DFT results

## Cr3 Li2 O8 Te1 in #186
PBE+U results
formation enthalpy: -2.18 eV per atom

## C1 N1 Ti4 V2 in #164
SevenNet-0 (machine-learned potential) results
formation enthalpy: -0.61 eV per atom

## F6 Hg1 Rb2 W1 in #225
PW91 results
remark: doubtful: it includes the strain energy of another functional's geometry
formation enthalpy: -2.22 eV per atom

## In2 Se2 Sn1 Te2 in #160
SevenNet-l3i5 (machine-learned potential) results
remark: doubtful: it includes the strain energy of another functional's geometry
formation enthalpy: -0.34 eV per atom

## C1 N1 Ta1 W1 in #156
DFT (PBEsol) results
formation enthalpy: -0.52 eV per atom

## Cu2 Ni1 Zn1 in #123
DFT-LDA results
formation enthalpy: -0.14 eV per atom

## O8 Si3 Ti1 in #160
DFT-LDA results
remark: doubtful: it includes the strain energy of another functional's geometry
formation enthalpy: -2.99 eV per atom

## C6 Pb1 Si5 in #156
DFT (PBEsol) results
formation enthalpy: 0.16 eV per atom

## O6 Pb1 Sr1 V2 in #38
PBE+U results
formation enthalpy: -2.50 eV per atom

## O6 Ru1 Sr2 Ti1 in #87
DFT (PBE) results
remark: doubtful: it includes the strain energy of another functional's geometry
formation enthalpy: -2.48 eV per atom

## CuGaSn2O6 in R3
MACE-MPA-0 (machine-learned potential) results
formation enthalpy: -1.52 eV per atom

## Cd1 S1 Te4 in #31
DFT (PBE) results
formation enthalpy: 0.07 eV per atom

## Sc5 Si3 in #193
PET-OMat-S (machine-learned potential) results
formation enthalpy: -0.77 eV per atom
experiment: formation enthalpy -719.1 kJ/mol (solute-solvent drop calorimetry at 1473 K)

## Ga1 Re1 Zn4 in #216
MACE-MPA-0 (machine-learned potential) results
formation enthalpy: 0.29 eV per atom

## Hg4 S1 Se2 Te1 in #8
DFT (PBE) results
remark: doubtful: it includes the strain energy of another functional's geometry
formation enthalpy: -0.12 eV per atom

## Mo1 Ni1 in #123
DFT (PBE) results
formation enthalpy: 0.09 eV per atom

## O6 Sr2 Ti1 Zr1 in #123
DFT (PBE) results
formation enthalpy: -3.17 eV per atom

## CoRuCuAl in I-4m2
DFT (PBEsol) results
formation enthalpy: -0.08 eV per atom

## Ba1 Lu2 Ni2 O7 in #12
PBE+U results
formation enthalpy: -2.62 eV per atom

## As1 O6 Sb1 Tl6 in #8
DFT (r2SCAN) results
remark: doubtful: it includes the strain energy of another functional's geometry
formation enthalpy: -0.93 eV per atom

## TiCoNi2Al4 in Pm
PET-OMat-S (machine-learned potential) results
formation enthalpy: -0.31 eV per atom

## C1 Hg2 Sr2 Te1 in #174
DFT (PBEsol) results
remark: doubtful: it includes the strain energy of another functional's geometry
formation enthalpy: -0.05 eV per atom

## Fe2 P2 Sr1 in #139
DFT-LDA results
remark: doubtful: it includes the strain energy of another functional's geometry
formation enthalpy: -1.00 eV per atom

## Cu3AuBr4 in I4/mmm
DFT (PBE) results
formation enthalpy: -0.06 eV per atom